First-principles data

rhombohedral CaMg3C4O12 (space group R32, no. 155); HSE06; calculated direct gap Eg^dir 7.04 eV
monoclinic Ca2Ba3Si2N6 (space group C2/c, no. 15); HSE06; calculated direct gap Eg^dir 2.81 eV
orthorhombic cadmium zinc selenide (Cd2ZnSe3) (space group Cmc21, no. 36); HSE06; calculated direct gap Eg^dir 1.78 eV; vs experiment: Cd2ZnSe3 (alloy, P63mc): band gap 1.99 eV (295 K, photoluminescence)
trigonal GaInSeS (space group P-3m1, no. 164); HSE06; calculated direct gap Eg^dir 2.08 eV; calculated Eg (with SOC) 2.07 eV; ρ_calc 4.34 g/cm³; ΔE vs. competing phases 41 meV/atom
Na4B2O5 (space group C2/c); HSE06; calculated direct gap Eg^dir 5.70 eV
rhombohedral Mg3TeO6 (space group R-3, no. 148); HSE06; calculated direct gap Eg^dir 5.34 eV
beta-V2Mn2O7 (space group C2/m, no. 12); HSE06; calculated direct gap Eg^dir 2.94 eV; ρ_calc 3.80 g/cm³; ΔE vs. competing phases -19 meV/atom; vs experiment: density 3.8 g/cm³ (thortveitite type, X-ray); V2Mn2O7 (phase not stated): smallest direct gap 1.75 eV (film, optical, Tauc plot)
rhombohedral LuScB2O6 (space group R-3, no. 148); HSE06; calculated direct gap Eg^dir 6.59 eV
orthorhombic Se2I2 (space group Aea2, no. 41); HSE06; calculated direct gap Eg^dir 2.12 eV
tetragonal magnesium ruthenium oxide (Mg2RuO4) (space group P4122, no. 91); r2SCAN; calculated direct gap Eg^dir 0.57 eV
rhombohedral magnesium hafnium oxide (MgHfO3) (space group R3c, no. 161); HSE06; calculated direct gap Eg^dir 6.93 eV; ρ_calc 7.32 g/cm³; ΔE vs. competing phases 29 meV/atom
monoclinic BaAs2P (space group C2/m, no. 12); HSE06; calculated direct gap Eg^dir 1.44 eV